compound & symmetry & system & functional & result & experiment \\
\hline
GeO$_{2}$ & No. 61 & - & TPSS & volume 9.8 Å³ per atom & GeO2 (P42/mnm): volume = 9.21 Å³/atom (diffraction) \\
Cd$_{4}$La$_{3}$LuPd$_{8}$ & No. 166 & - & MS-B86bl & volume 21.3 Å³ per atom & - \\
anticotunnite Li$_{2}$O & - & -0.75% [001] uniaxial strain & PBEsol+D3(BJ) & calculated band gap 5.75 eV & unstrained Li2O (Fm-3m): band gap = 8.0 eV \\
Cs$_{2}$AuAs & No. 63 & - & DFT-r2SCAN & transverse speed of sound in a polycrystal 0.982 km/s; elastic Debye temperature 98.60 K & - \\